PBE predicts that monoclinic Fe1 S1 Sb1 in P2₁/c has a net spin moment of 0.00 μ_B/atom.

r²SCAN gives orthorhombic Ac1 Ca1 Cs1 Te3 in Cmcm a density of 4.67 g/cc, a formation energy with respect to competing phases of 152 meV per atom and a crystal binding energy relative to isolated atoms of 3.87 eV/atom.

r²SCAN gives orthorhombic Cu1 F1 Mn1 O3 in Imma a net spin moment of 0.00 μ_B/atom.

r²SCAN gives Li2Si2O5 in P2/c an E_f of -2.83 eV/atom. Experimentally, Li2Si2O5 (phase not stated) has a formation enthalpy of -2560.9 kJ/mol (single crystal, 298.15 K, solution calorimetry).

r²SCAN gives tetragonal Bi1 Te1 Th1 in P4/nmm a net spin moment of 0.00 μ_B/atom.

r²SCAN predicts that monoclinic Ir1 Li1 O3 in C2/c has an E_f of -1.18 eV/atom.

HSE06 gives tetragonal Be1 Li2 O12 P4 in I4̄ a calculated E_g (direct) of 7.95 eV, a density of 2.54 g/cc and a formation energy with respect to competing phases of 46 meV per atom.

r2SCAN+U predicts that monoclinic Mo1 O5 Se1 in Cc has a density of 3.80 g/cc.

r2SCAN+rVV10 gives triclinic H2 Mg8 O9 in P1̄ an E_f of -2.69 eV/atom.

PBE gives monoclinic Cr1 O4 Ti1 in P2/c a net spin moment of 0.33 μ_B/atom.

r2SCAN+D4, harmonic gives 2H-MoTe₂ in P6₃/mmc a min. optical phonon freq. at Γ (DFT-r2SCAN, neg. if imag.) of -12 cm^-1, a r2SCAN wavenumber of the highest optical mode at Γ excluding the non-analytical term of 293 cm^-1, a DFT (r2SCAN) frequency of the lowest-lying period-doubling lattice mode (imaginary taken as negative) of -9 cm^-1, a wavenumber of the largest imaginary mode at the r²SCAN level (written as negative, 0 if absent) of -12 cm^-1 and a maximum phonon frequency (r2SCAN) of 293 cm^-1. In experiments on MoTe2 (P63/mmc), the highest zone-centre phonon is 290 cm⁻¹ (micro-Raman).

r2SCAN+U gives Mn3Si3B2O12 in Ia-3d a largest local moment of 4.27 Bohr magnetons, a net magnetization of 0.00 T and a magnetic energy difference ΔE = E_other − E_FM (lowest-energy other order) of -6 meV per magnetic atom.

r²SCAN predicts that cubic In1 Nb1 V2 in Fm3̄m has a calculated E_g (direct) of 0.73 eV.

r2SCAN+rVV10 predicts that Ta4MoCN4 in Amm2 has a crystal binding energy relative to isolated atoms of 7.77 eV/atom and a total DOS at the Fermi energy of 0.10 per eV per atom.

r2SCAN+rVV10 predicts that TlAgI2 in I4/mcm has a density of 7.14 g/cc, a formation energy with respect to competing phases of -2 meV per atom and a crystal binding energy relative to isolated atoms of 2.62 eV/atom.

HSE06 under pressure (with r2SCAN+rVV10's cells and pressures) gives orthorhombic Al1 Ba3 Cl1 S4 in Pnma a dE_g/d ln V of the lowest direct gap (HSE06) of -0.62 eV.

PBE predicts that tetragonal B2 Os4 Si1 Ta3 in P4/mbm has a calculated energy gap of 0.00 eV.

BEEF-vdW against the same mixture predicts that orthorhombic B2 C1 Y1 in Pbam (compare: mixture) has an E(compound) − E(competing-phase mixture) in BEEF-vdW of -15 meV per atom.

PBE gives orthorhombic URe₂ a density of 18.63 g/cc, a formation energy with respect to competing phases of -12 meV per atom, a crystal binding energy relative to isolated atoms of 7.33 eV/atom and a total DOS at the Fermi energy of 1.53 per eV per atom.

G₀W₀@r2SCAN gives tetragonal Ba1 H1 Mg1 P1 in P4/nmm a calculated minimum direct gap minus fundamental gap from G0W0, excluding exciton binding of 0.04 eV.

PBE gives tetragonal B2 C1 Ni2 Sr1 in I4/mmm a mean atomic volume of 11.7 Å^3/atom.

PBE gives hexagonal Ca1 Li1 P1 in P6̄2m a mean atomic volume of 19.4 Å^3/atom.

r2SCAN+U predicts that trigonal Ba2 Mn1 O6 Tc1 in P3̄m1 has a mean atomic volume of 13.4 Å^3/atom.

r2SCAN+rVV10 predicts that orthorhombic As1 Cs1 Mn2 S1 in Cmmm has an E_f of -0.98 eV/atom.